Simulation summary

crystal	space group	case	method	remark	result	experimental value
MgSc2S4	C2/m	temperature: 300	Boltzmann equation in PET-MAD, on a structure that the potential relaxed and DFT didn't	-	share of the lattice thermal conductivity that is tunnelling between modes at 300 K by the Boltzmann equation in a learned potential 9 %; share of the heat-carrying phonons' scattering that is by four-phonon collisions at 300 K by the Boltzmann equation in a learned potential 7 %; free path beyond which half of the heat is carried at 300 K by the Boltzmann equation in a learned potential 15.8 nm	-
P2TeO7	P21/c, No. 14	-	HSE	-	computed least direct gap 5.47 eV	-
Sr2(O2)(OH)2	C2/m, No. 12	-	the Bethe-Salpeter equation (on r2SCAN's bands)	-	binding energy of the lowest singlet exciton by the Bethe-Salpeter equation 2.324 eV; height of the first bright exciton above the lowest singlet 1728 meV; total oscillator strength of the first bright exciton 0.22 per nm³; best-polarised oscillator strength of the first bright exciton 0.7 per nm³; height of the lowest singlet exciton above the lowest triplet 1096.6 meV	-
FeO	C2/c, No. 15	-	PBE0	-	volume 10.2 Å³ per atom	FeO (R-3m): volume 10.07 Å³/atom (8 K, diffraction)
LiCdBi	F-43m, No. 216	-	r²SCAN	-	volume 26.9 Å³ per atom	-
BN	R3m, No. 160	-	HSE	-	computed least direct gap 5.38 eV	BN (hexagonal (h-BN), P63/mmc): smallest direct gap 6.4 eV (film, 300 K, photocurrent spectroscopy)
ScMgIrPt	F-43m, No. 216	-	r²SCAN	-	volume 16.0 Å³ per atom	-
Li2BiInS4	Imma, No. 74	-	r²SCAN	-	formation energy -0.95 eV per atom	-
KAg4Sb2	R-3m	-	r²SCAN	-	density 6.72 g/cm³; energy above competing phases 5 meV/atom; cohesive energy 2.67 eV/atom; states at Fermi level 0.26 per eV per atom	-
MgWP2	P63/mmc, No. 194	-	r²SCAN	-	density 6.92 g/cm³; energy above competing phases 84 meV/atom; cohesive energy 4.62 eV/atom	-
Rb2BiSbTe4	P2/m, No. 10	-	r2SCAN+rVV10	-	lowest optical vibration at Γ 36 cm⁻¹; highest vibration at Γ, with the longitudinal shift 155 cm⁻¹	-
Na3AlF6	R3, No. 146	-	r²SCAN	-	density 2.93 g/cm³; cohesive energy 4.60 eV/atom	Na3AlF6 (monoclinic, P21/c): density 2.9 g/cm³ (293 K)
KMo3Se9	P1	-	r2SCAN+rVV10	-	formation energy -0.65 eV per atom	-
Ac3Hf2N6	I4/mmm	-	r²SCAN	the magnetic order is undecided	net magnetic moment 0.09 μB per atom	-
Zr3Zn	P4/mmm, No. 123	-	GGA-PBEsol	-	density 6.95 g/cm³; states at Fermi level 1.01 per eV per atom	-
Na8S3	R-3m	-	GGA-PBEsol	-	net magnetic moment 0.00 μB per atom	-
Ca3P2	Pnma, No. 62	-	r²SCAN	-	formation energy -1.31 eV per atom	Ca3P2 (phase not stated): formation enthalpy -125 kcal/mol (298 K)
LiMgPt3Zn	P3m1, No. 156	-	r²SCAN	-	formation energy -0.72 eV per atom	-
SrZnO2	Pnma, No. 62	-	r2SCAN, at 300 K with vibrations	-	volume at 300 K with vibrations by r2SCAN 13.94 Å³ per atom	volume 13.90 Å³/atom (diffraction)
KGeI3	Pna21	-	r2SCAN+rVV10	-	formation energy -0.86 eV per atom	-
Hg3(SO4)S2	Cm, No. 8	-	rev-vdW-DF2	-	volume 19.0 Å³ per atom	-
BaCeNi2Si2	P-3m1, No. 164	-	GGA-PBE	-	density 5.84 g/cm³; energy above competing phases 144 meV/atom; cohesive energy 4.69 eV/atom; states at Fermi level 1.34 per eV per atom	-
La2Ni2I	C2/m, No. 12	-	r²SCAN	-	density 6.55 g/cm³; energy above competing phases -67 meV/atom; cohesive energy 4.47 eV/atom; states at Fermi level 0.54 per eV per atom	-
Pd2CuZn	Fm-3m	-	r²SCAN	-	shear modulus 62 GPa; Young's modulus 165 GPa	-
CeRh6Si4	P-6m2	-	r²SCAN	-	density 9.05 g/cm³; energy above competing phases -44 meV/atom; cohesive energy 6.06 eV/atom; states at Fermi level 0.37 per eV per atom	-
double perovskite Cs2AgInF6	-	-	r2SCAN+rVV10	-	formation energy -2.68 eV per atom	-
TeO2	P212121, No. 19	-	r2SCAN+rVV10	-	density 5.84 g/cm³; energy above competing phases -60 meV/atom; cohesive energy 3.85 eV/atom	TeO2 (P41212): cohesive energy 241.8 kcal/mol; TeO2 (paratellurite, P41212): density 5.9 g/cm³ (single crystal, 293 K)
PaWBeB	P212121, No. 19	-	GGA-PBEsol	-	net magnetic moment 0.00 μB per atom	-
Li6BaCu3	P6/mmm	-	r²SCAN	-	formation energy -0.02 eV per atom	-
NaI2O4F3	C2/m, No. 12	-	r²SCAN	-	static dielectric constant 18.1	-
CsLi2Re3O12	R-3c, No. 167	-	HSE06, on the structure from r2SCAN	-	electronic permittivity in HSE06 2.44	-
LaYO2Te	P4/nmm	-	r²SCAN	-	density 6.18 g/cm³; energy above competing phases 16 meV/atom; cohesive energy 6.46 eV/atom	-